DFT results

tetragonal Mg4AuAl (I422) | EAM (force field) (remark: doubtful: it relaxed to a cell whose proportions differ from the given one's by over 8%) | cell volume per atom 21.1 Å^3/atom
Ga4In2N2Sb3As (P1) | PBEsol | cell volume per atom 22.3 Å^3/atom
monoclinic TeBr3 (Cm), at 1.5 GPa | LDA | cell volume per atom 28.7 Å^3/atom
CuAu-ordered copper indium sulfide, +2% (100) biaxial strain | MACE-MPA-0 (machine-learned potential) | cell volume per atom 22.5 Å^3/atom; vs expt.: unstrained CuInS2 (I-42d): volume = 21.22 Å³/atom (diffraction)
orthorhombic MgZr3Ir2NiAl2 (Amm2) | r2SCAN+SOC | cell volume per atom 17.2 Å^3/atom
cubic Ti3Sn (Pm-3m), +1.6% (001) biaxial strain | BEEF-vdW | cell volume per atom 18.1 Å^3/atom
tetragonal HfZrMoRh (P4mm), at 9 GPa | PBEsol | cell volume per atom 16.6 Å^3/atom
rhombohedral In5NP4 (R3m), uniaxial strain ∥ [0001]: +3% | r2SCAN | cell volume per atom 24.0 Å^3/atom